DFT results

Ga5N2Sb3 in R3m, #160 was studied in DFT-r2SCAN, where its average volume per atom equals 21.4 A^3/atom.

Hf3VCN2 in I4mm, #107 was studied in HSEsol, where its average volume per atom equals 12.4 A^3/atom.

Within r2SCANh, HgZn3SeTe3 in R3m, #160 is found to have an average volume per atom of 28.6 A^3/atom.

Ag2ZnSiSSe3 in Cm, #8 ((100) in-plane biaxial strain of -1.6%) was studied in DFT-PBEsol, where its average volume per atom equals 22.2 A^3/atom.

KAuI2 (potassium diiodoaurate) in P63/mmc, #194 was studied in PET-MAD-S 1.6 (machine-learned potential) (remark: doubtful: it relaxed to a cell whose proportions differ from the given one's by over 8%), where its average volume per atom equals 52.6 A^3/atom.

Within DFT-HSE06, Ga4In2N4SbP in Cm, #8 is found to have an average volume per atom of 16.0 A^3/atom.

Within DFT-PBEsol, BaZnOS in P63mc is found to have an average volume per atom of 20.8 A^3/atom. Experimentally, BaZnOS (Cmcm) has a volume of 19.47 Å³/atom (240 K, diffraction).

Within PET-OMat-S (machine-learned potential), Hf2ScN in P63/mmc is found to have an average volume per atom of 17.8 A^3/atom.

Fe4AsP in Imma, #74 was studied in DFT-PBEsol (remark: not the ground state), where its average volume per atom equals 11.5 A^3/atom.

MgY2B6 in P6/mmm, #191 was studied in DFT-r2SCAN, where its average volume per atom equals 11.4 A^3/atom.

HfZrV10 in C2/m, #12 was studied in DFT-PBEsol, where its average volume per atom equals 14.4 A^3/atom.

LiYS2 in I-42d was studied in DFT-r2SCAN, where its average volume per atom equals 25.6 A^3/atom.

Within rVV10, Te4Sb3AsSe2 in Cm, #8 is found to have an average volume per atom of 31.1 A^3/atom.

Ca2DyS3 in P-3m1, #164 was studied in DFT-r2SCAN, where its average volume per atom equals 22.8 A^3/atom.

Within DFT-r2SCAN, wolframite-type gallium tantalate is found to have an average volume per atom of 10.6 A^3/atom.

Within DFT (LDA), PtAu4 in I4/m is found to have an average volume per atom of 16.2 A^3/atom.

Co9CuPd2 in Immm, #71 was studied in EAM (force field), where its average volume per atom equals 12.0 A^3/atom.

Within DFT-PBEsol, layered LiRhO2 in R-3m is found to have an average volume per atom of 9.3 A^3/atom.

Within DFT-HSE06, BaCaAu2 in P4/mmm is found to have an average volume per atom of 28.0 A^3/atom.

Within DFT-r2SCAN, TaNbGe in Fmmm, #69 (uniaxial strain ε = +1% along [001]) is found to have an average volume per atom of 17.0 A^3/atom.

Within PET-OMat-S+D3(BJ) (machine-learned potential), TiSn3O8 in C222, #21 is found to have an average volume per atom of 13.4 A^3/atom.

Within DFT-HSE06, CsRb2Ir3S6 in Cm, #8 ((001) in-plane biaxial strain of -2%) is found to have an average volume per atom of 21.0 A^3/atom.

Within DFT-r2SCAN, Ir4Cu3 in R3, #146 is found to have an average volume per atom of 13.2 A^3/atom.

Pd4S (tetrapalladium sulfide) in P-421c, #114 (uniaxial strain ε = +1% along [110]) was studied in r2SCAN+D3(BJ), where its average volume per atom equals 14.6 A^3/atom.